## SrPd3Ge (space group Imma)
HSE06 results
atomic volume: 21.0 Å³ per atom

## InTaF6 (space group R-3)
DD-r²SCANH results
calculated lowest direct bandgap: 6.568 eV

## KYS2 (space group R-3m), on the lattice of KLaS2
TASK results
electron band mass: 0.76 m₀

## Mg4La4CdAg3In4 (space group P-43m)
r²SCAN results
Poisson's ratio (Hill): 0.364
longitudinal sound velocity vl (polycrystalline): 3.496 km s⁻¹
aggregate shear-wave velocity VS: 1.619 km s⁻¹
Debye temperature from elastic wave velocities: 185.1 K

## ordered Cd0.75Hg0.25S (space group Amm2), -1.5% biaxial strain in the (010) plane
DD-PBE0 results
onset of the high-absorption region (α ≥ 10/μm): 2.993 eV
reflectance at 589 nm: 20.23 %
n at 589 nm: 2.590
extinction coefficient at 589 nm: 0.318
n at 193 nm: 2.312
extinction coefficient at 193 nm: 1.335

## NaO2I (space group C2/c)
MACE-MPA-0 (machine-learned potential) results
E_form: -0.93 eV atom⁻¹

## Sc4IrCu3 (space group I4/mmm), I4/mmm order with 50% unlike pairs
r²SCAN+rVV10 results
N(E) within ~0.4 eV of EF: 0.644 states/eV per atom
relative energy vs. P4/mmm ordering: -16.41 meV per atom

## C16H6S6 (space group C2/c), at 2 GPa
r²SCAN+D4 results
electron band mass: 2.33 m₀

## MnMo5 (space group Cmmm)
PBEsol results
remark: not the ground state; without LO-TO splitting
highest optical phonon frequency at Γ: 269 1/cm

## La2S2Te (space group Immm)
rSCAN results
calculated VBM–CBM gap: 2.28 eV

## distrontium stannate (space group P2_1/c), +1.6% uniaxial strain along [010], other dimensions held
PBE0 results
calculated lowest direct bandgap: 4.724 eV
expt.: unstrained Sr2SnO4 (Cmce): optical gap = 4.6 eV (roughly, at an unstated temperature, by optical absorption)

## Y4Cu2ZnGa (space group R-3m)
PBEsol results
atomic volume: 21.1 Å³ per atom